PBE gives Ge$_{11}$Si (Cm, monoclinic) a unit cell dimension a of 21.07 Å, a b-axis lattice constant of 4.062 Å, a lattice parameter c of 7.026 Å, a density of 4.843 g/cm^3, an average nearest-neighbor distance ⟨d$_{NN}$⟩ of 2.474 Å and an angle β between the conventional lattice vectors a and c of 109.4 deg.
When MnPS3 (monoclinic layered, C2/m) is measured, a = 6.077, b = 10.55, c = 6.805 Å (powder XRD, on the paper's own axes). rev-vdW-DF2 predicts that MnPS$_{3}$ (C2/m, monoclinic) ((001) biaxial strain, ε = -0.8%) has a unit cell dimension a of 5.946 Å, a b-axis lattice constant of 10.31 Å, a lattice parameter c of 6.710 Å, a density of 3.074 g/cm^3, an average nearest-neighbor distance ⟨d$_{NN}$⟩ of 2.144 Å and a shortest bond length from P to its first coordination sphere of 2.040 Å.
PBE gives V$_{3}$Co$_{2}$NiSi$_{3}$ (P3m1, trigonal) a unit cell dimension a of 3.826 Å, a lattice parameter c of 9.641 Å, a density of 5.620 g/cm^3, an average nearest-neighbor distance ⟨d$_{NN}$⟩ of 2.336 Å, a shortest bond length from Ni to its first coordination sphere of 2.338 Å and a longest Ni–X distance (X = first-shell neighbor) of 2.578 Å.
PBE gives V$_{3}$MnCP$_{2}$ (P$\bar{6}$2m, hexagonal) a unit cell dimension a of 9.439 Å and a lattice parameter c of 3.168 Å.